{"compound": "lautite (CuAsS)", "method": "DFT (PBEsol)", "atomic volume [Å3/atom]": 19, "experimental value": "volume = 19.37 Å³/atom (diffraction)"}
{"compound": "Al6P4SbAs", "space_group": "Cm, monoclinic", "method": "PBE0@PBE", "theoretical bandgap energy [eV]": 2.4}
{"compound": "Al2Si2O7", "space_group": "C2/c, monoclinic", "system": "(001) face, 4.4 Å slab", "method": "PBE0@PBE", "E_vac − E_VBM [eV]": 7.9}
{"compound": "Al4NiIr2Ru", "space_group": "Pmmm, orthorhombic", "method": "DFT (PBE)", "atomic volume [Å3/atom]": 13}
{"compound": "Zr2SnGeO8", "space_group": "P2/m", "method": "rigid-ion Morse (force field)", "atomic volume [Å3/atom]": 12}
{"compound": "NiCoFe", "space_group": "Imm2, orthorhombic", "method": "DFT (PBEsol)", "formation energy per atom [eV/atom]": 0.0}
{"compound": "NbScC2", "space_group": "R-3m, rhombohedral", "system": "(11-20) face, 4.8 Å slab", "method": "DFT (r2SCAN)", "DOS(EF) [states/eV per atom]": 0.489}
{"compound": "Sn3CdZn2O6", "space_group": "Cm, monoclinic", "method": "DFT (PBE)", "atomic volume [Å3/atom]": 18}
{"compound": "TiSi3O8", "space_group": "P3m1", "method": "DFT (PBEsol)", "formation energy per atom [eV/atom]": -2.9}
{"compound": "LiPd2Sb", "space_group": "Fm-3m", "system": "(110) surface, 9.0 Å film", "method": "WC", "DOS within ~0.2 eV of EF [states/eV per atom]": 0.489}
{"compound": "Mg2Ge", "system": "thin film exposing the (111) face, thickness ~11 Å, Be replacing the outermost Mg atoms", "method": "rSCAN", "EA [eV]": 4.5}
{"compound": "ordered SnS1.5Te0.5", "space_group": "P3m1, trigonal", "system": "neutral vacant tin site (Va_Sn) (next to 3 S and 3 Te), relative to the pure elements, supercell of 24 atoms", "method": "PBE+D3", "remark": "doubtful: it includes the strain energy of another functional's geometry", "ΔEf [eV]": 1.1}
{"compound": "fcc Ca", "space_group": "Fm-3m, cubic", "system": "(110) face, 9.6 Å slab", "method": "DFT (PBEsol)", "remark": "doubtful", "mean nearest-neighbour distance [Å]": 3.810, "minimum distance between any two atoms [Å]": 3.807}
{"compound": "Zn2SSe", "space_group": "R3m", "system": "(11-20) surface, 3.9 Å film", "method": "SevenNet-0 (machine-learned potential)", "E_surf [J m-2]": 0.3}
{"compound": "SrF2", "system": "thin film exposing the (111) face, thickness ~10 Å, Cl replacing the outermost F atoms", "method": "hybrid DFT (HSE06)", "theoretical bandgap energy [eV]": 6.9}
{"compound": "ordered Cd0.5Zn0.5O", "space_group": "P3m1, trigonal", "system": "silver incorporated on the cadmium sublattice (Ag_Cd), 1/9 substitution", "method": "DFT (PBEsol)", "net spin magnetization integrated over the cell [Bohr magnetons]": 1.074, "largest single-site spin moment (m_max) [Bohr magnetons]": 0.278}
{"compound": "Sn4Se5S3", "system": "sheet", "method": "DFT (PBE)", "remark": "doubtful", "EA [eV]": 5.4}
{"compound": "ordered Mg0.5Zn0.5Te", "space_group": "P3m1, trigonal", "system": "neutral vacant tellurium site (Va_Te) (next to 4 Zn), relative to the pure elements, supercell of 32 atoms", "method": "MACE-MPA-0 (machine-learned potential)", "ΔEf [eV]": 3.0}
{"compound": "BiSnSbTe4", "space_group": "R3m, rhombohedral", "system": "neutral vacant tellurium site (Va_Te) (next to 3 Bi), relative to the pure elements, supercell of 28 atoms", "method": "rev-vdW-DF2", "ΔEf [eV]": 1.6}
{"compound": "La2ReO5", "space_group": "P4/n", "system": "neutral Li interstitial, 32-atom cell, from the pure elements", "method": "MACE-MPA-0 (machine-learned potential)", "ΔEf [eV]": -0.4}
{"compound": "zinc-blende ZnS", "space_group": "F-43m, cubic", "system": "(110) face, 7.6 Å slab", "method": "HSE06@PBE", "E_vac − E_VBM [eV]": 6.9, "experimental value": "ionisation energy = 7.5 eV ((110) face, photoemission)"}
{"compound": "ordered W0.75Mo0.25Ge0.25Si1.75", "space_group": "Amm2, orthorhombic", "system": "neutral molybdenum antisite on the tungsten site (Mo_W) (next to 10 Si), relative to the pure elements, supercell of 24 atoms", "method": "MACE-MPA-0 (machine-learned potential)", "ΔEf [eV]": -0.4}
{"compound": "Al2MgS2Se2", "space_group": "I41md, tetragonal", "system": "neutral magnesium interstitial (Mg_i), relative to the pure elements, supercell of 28 atoms", "method": "DFT (PBEsol)", "ΔEf [eV]": 1.5}
{"compound": "GaSe", "system": "free-standing 2D crystal", "method": "hybrid DFT (HSE06)", "E_vac − E_VBM [eV]": 6.3}
{"compound": "WMoTeS3", "system": "sheet", "method": "rSCAN", "remark": "doubtful: it includes the strain energy of another functional's geometry", "formation energy per atom [eV/atom]": -0.7}
{"compound": "ordered Ge0.625Si0.375", "space_group": "P3m1, trigonal", "system": "tin incorporated on the silicon sublattice (Sn_Si) (site 1 of 6), 1/18 substitution", "method": "HSE06@PBE", "theoretical widest band gap in the vicinity of the Fermi level [eV]": 0.734, "theoretical E_LUMO − E_HOMO [eV]": 0.734}
{"compound": "ordered In0.5Ga0.5P0.5As0.5", "space_group": "Pm, monoclinic", "system": "(010) face, 10.2 Å slab", "method": "DFT (PBEsol)", "theoretical bandgap energy [eV]": 0.9}
{"compound": "ordered SnS0.5Se0.5", "space_group": "R-3m, rhombohedral", "method": "DFT (r2SCAN)", "atomic volume [Å3/atom]": 26}
{"compound": "antifluorite SnMg2", "space_group": "Fm-3m, cubic", "system": "(110) face, 11.9 Å slab", "method": "DFT-LDA", "remark": "doubtful", "DOS within ~0.2 eV of EF [states/eV per atom]": 0.064}
{"compound": "ordered Ga0.5Al0.5P", "space_group": "P3m1, trigonal", "system": "neutral hydrogen interstitial defect (H_i), relative to the pure elements, supercell of 36 atoms", "method": "PBE+D3(BJ)", "remark": "doubtful: it includes the strain energy of another functional's geometry", "ΔEf [eV]": 2.0}
{"compound": "TaNbSe8", "space_group": "P422", "system": "(100) surface, 11.8 Å film", "method": "DFT (r2SCAN)", "DOS within ~0.2 eV of EF [states/eV per atom]": 0.373}
{"compound": "SnO2", "space_group": "P3121, trigonal", "method": "DFT (r2SCAN)", "atomic volume [Å3/atom]": 17, "experimental value": "SnO2 (P42/mnm): volume = 11.92 Å³/atom (diffraction)"}